Formula & Space group & System & Theory & Result & experimental value \\
\hline
ordered Ba0.5Sr0.5Te(110) surface & P4/mmm, no. 123 & 17.0 Å film & DFT-PBEsol & calculated direct band gap 1.513 eV & - \\
β-SrCN2 & R-3m & - & N12-SX & calculated direct band gap 5.300 eV & - \\
Sb2S3 & P-1, no. 2 & - & HSE06+D3 & calculated direct band gap 2.910 eV; harmonic average of the effective mass of holes over crystal directions 1.558 m0 & Sb2S3 (Pnma): smallest direct gap = 1.72 eV (single crystal, optical absorption) \\
RaCd2As2(11-20) surface & P-3m1, no. 164 & 4.5 Å film & DFT-HSE06 & calculated direct band gap 1.385 eV & - \\
β-SrHN(010) surface & - & 9.7 Å film & SG4 & calculated direct band gap 1.126 eV & - \\
Ga4AlN2As3(11-20) surface & R3m, no. 160 & 7.3 Å film & HISS & calculated direct band gap 2.160 eV & - \\
ordered W0.2Mo0.8S2 & Cm, no. 8 & atomically thin sheet, 2 layers & HSE12 & calculated direct band gap 2.283 eV; harmonic average of the effective mass of holes over crystal directions 0.889 m0 & W0.2Mo0.8S2 (alloy, P63/mmc): optical gap = 1.82 eV (monolayer, PL emission energy, photoluminescence) \\
OsTe2 & Pnnm & (010) surface, 16.0 Å film & DFT-HSE06 & calculated direct band gap 0.591 eV & - \\
NbSe2Br2 & C2/m, no. 12 & - & HISS+SOC & calculated direct band gap 2.264 eV; harmonic average of the effective mass of holes over crystal directions 1.613 m0 & - \\
PbI2 & P3m1, no. 156 & atomically thin sheet, 2 layers & DFT-HSE06 & calculated direct band gap 3.217 eV & PbI2 (R-3m): band gap = 2.8 eV (film, 2 layers, scanning tunnelling spectroscopy) \\
KAgSe(100) surface & P4/nmm, no. 129 & 8.9 Å film & PBEsol+D3(BJ) & calculated direct band gap 0.735 eV & - \\
CsCuSe & Cmcm & (100) surface, 10.9 Å film & HISS+SOC & calculated direct band gap 2.146 eV & - \\
Na2ThAg2Se4 & C2/m & (001) surface, 6.9 Å film & DFT-r2SCAN & calculated direct band gap 1.729 eV & - \\
MgSn2O3 & Pmmn, no. 59 & - & r²SCAN+D3(BJ) & calculated direct band gap 1.749 eV & - \\
AgCd2GaSe4(010) surface & Cm, no. 8 & 10.4 Å film & DFT-HSE06 & calculated direct band gap 1.871 eV & bulk AgCd2GaSe4 (Pmn21): band gap = 1.7 eV (293 K, optical absorption edge) \\
MgV2O6 & C2/c & - & DFT-PBEsol & calculated direct band gap 2.972 eV & - \\